With HISS, we obtain for tetragonal LuFeNO (P4/mmm, #123) (↑↓↑↓ spin order) (remark: doubtful) a theoretical E_gap of 2.1 eV.
Calculations on orthorhombic Fe₅Ni₄Si₃ (Imm2, #44) with DFT (r2SCAN) yield a density ρ of 7.466 g/cm3, an average nearest-neighbor distance of 2.421 Å, an a-axis length of 3.976 Å, a b of 11.92 Å, a lattice constant c of 5.617 Å and a mean Ni-site bond distance (CN = 8) of 2.432 Å.
Calculations on orthorhombic YNiCu (Pmma, #51) (+2% biaxial strain in (100), no Poisson relaxation) with hybrid DFT (HSE06) yield a theoretical E_gap of 0.0 eV.
With hybrid DFT (HSE06), we obtain for tetragonal HfScIr₂ (P4₂/mmc, #131) (+1.2% [100] uniaxial strain) a theoretical E_gap of 0.0 eV.
With DFT (PBEsol), we obtain for Na3LuCl6 (R-3) a hole eff. mass (directional harmonic avg.) of 1.109 m_0, an isotropic shear modulus μ (Hill approximation) of 9.94 GPa, a VRH Young's modulus of 26.02 GPa, a C11 of 32.51 GPa and a C12 of 15.34 GPa.
Calculations on cubic RaCaScBiO₆ (F-43m, #216) with DFT (PBEsol) yield a minimum optical phonon frequency ω_min at the Γ point (imaginary modes negative) of -183.9 cm^-1, an average ε∞ of 5.032, a n∞ (orientational average) of 2.243 and an optical birefringence (extraordinary minus ordinary) of 0.000.
With SCAN+rVV10, we obtain for In3NAs2 (P3m1) (at 2 GPa) a theoretical E_gap of 0.0 eV.
With DFT (r2SCAN), we obtain for rhombohedral CsBrF₂ (R-3m, #166) (at the lattice parameters of RbBrF₂) a theoretical E_gap of 3.6 eV.
With optB88-vdW, we obtain for trigonal SnSeTe (P3m1, #156) (at the lattice parameters of PtSeTe) a density of electronic states g(E) within roughly 0.2 eV on either side of the Fermi level of 0.419 states/eV per atom and a ⟨vF⟩ of 8.546 10⁵ m/s.
Calculations on FePt6Ni (P4/mmm) (+2% biaxial strain in the (001) plane) with EAM (force field) yield a mean atomic volume of 14 A^3/atom.
With HSEsol, we obtain for ThCr2Si2-type BaPd₂As₂ (at p = 3 GPa) a theoretical E_gap of 0.0 eV. As measured, BaPd2As2 (I4/mmm) at ambient pressure has a band gap of 0 eV (a metal, no gap).
Calculations on trigonal H₂Ca₂O₃ (P-3m1, #164) (-1.6% [11-20] uniaxial strain) with rev-vdW-DF2 yield an E_onset (α = 10 μm⁻¹) of 5.006 eV, a reflectance R at λ = 589 nm of 8.305 %, a n at 589 nm of 1.810, a k at 589 nm of 0.000, a n at 193 nm of 1.893 and a k at 193 nm of 0.438.
Calculations on tetragonal Hf₅SnSi₂ (I4/mcm, #140) with DFT (r2SCAN) yield a mean atomic volume of 19 A^3/atom.
Calculations on triclinic AlSeF (P-1, #2) (at the lattice parameters of AlTeF) with DD-RSH-CAM yield a theoretical lowest direct band-gap energy E_dir of 4.740 eV.
With BEEF-vdW, we obtain for trigonal Sr₃Mg₂Cu₂As₄ (P-3m1, #164) a ΔEf of -0.9 eV atom⁻¹.
With DFT (LDA), we obtain for trigonal Mn₂Ga₂Si (P-3m1, #164) ((0001) plane strained biaxially by -2%) a density of electronic states g(E) within roughly 0.2 eV on either side of the Fermi level of 0.802 states/eV per atom, a spin polarisation of the electronic states near the Fermi level of -11.90 %, a max. atomic spin moment ms of 1.290 μB, an E_MCA (positive: easy axis, negative: easy plane) of 0.089 meV atom⁻¹, an E_MCA/V (easy axis positive) of 1.102 MJ/m³ and an element-resolved orbital moment for the most magnetic element of 0.029 μB.
Calculations on pyrite-type PtO₂ ((111) plane strained biaxially by +1.2%) with DFT (r2SCAN) yield a mean atomic volume of 10 A^3/atom.
With BEEF-vdW, we obtain for Hf2NbSnS8 (P2/m) a mean atomic volume of 24 A^3/atom.
With CHGNet 0.3.0 (machine-learned potential), we obtain for rhombohedral CsInI₃ (R-3, #148) ((0001) plane strained biaxially by -0.75%) an E_strain of 0.092 meV atom⁻¹ and an average in-plane normal stress (+ tensile, − compressive) of -0.044 GPa.
With MACE-MPA-0 (machine-learned potential), we obtain for rhombohedral Sr₂TaZrO₆ (R-3, #148) (remark: without LO-TO splitting) a highest-frequency Γ mode without LO–TO splitting of 663 cm^-1.
Calculations on GaAlPSb (P3m1) with DFT (PBEsol) (remark: without LO-TO splitting) yield a highest-frequency Γ mode without LO–TO splitting of 416 cm^-1.
Calculations on tetragonal CClSb (I4mm, #107) with rVV10 yield a mean atomic volume of 34 A^3/atom.
With r2SCAN+D3(BJ), we obtain for monoclinic Cl (P2₁/c, #14) (remark: doubtful) an a-axis length of 3.862 Å, a b of 3.980 Å, a lattice constant c of 7.824 Å, an average nearest-neighbor distance of 2.001 Å and a minimum Cl–neighbor distance d_min of 2.001 Å.
Calculations on Ta2CuCo3Ni2 (Cmmm) with hybrid DFT (HSE06) (remark: without LO-TO splitting) yield a highest-frequency Γ mode without LO–TO splitting of 291 cm^-1.
With DFT (PBEsol), we obtain for monoclinic Cd₄MgSTe₄ (Cm, #8) a ΔEf of -0.5 eV atom⁻¹.
With DFT (r2SCAN), we obtain for monoclinic Ba₂Cu₂Cr₂TeS₅ (Pm, #6) an elastic Debye temperature θD of 301.5 K.
Calculations on orthorhombic NbAu₂ (Immm, #71) with DFT (PBEsol) yield a mean atomic volume of 17 A^3/atom. Experimentally, NbAu2 (P6/mmm) has a volume of 16.69 Å³/atom (diffraction).
With DFT (r2SCAN), we obtain for Be2Si2NAs3 (C2) (remark: doubtful) a hole eff. mass (directional harmonic avg.) of 0.665 m_0.
Calculations on tetragonal Ca₂HfGeO₆ (I4/m, #87) with MS2 yield a ΔEf of -3.0 eV atom⁻¹.
Calculations on orthorhombic V₃Pb (Cmcm, #63) with DFT (r2SCAN) yield an elastic Debye temperature θD of 328.6 K.
With rev-vdW-DF2, we obtain for tetragonal Fe₄STe₃ (P4mm, #99) ((001) plane strained biaxially by +4.5%) a mean atomic volume of 21 A^3/atom.
Calculations on okayamalite (Ca₂B₂SiO₇) (+1% [100] uniaxial strain) with DFT (LDA) (remark: doubtful) yield a hole eff. mass (directional harmonic avg.) of 6.223 m_0.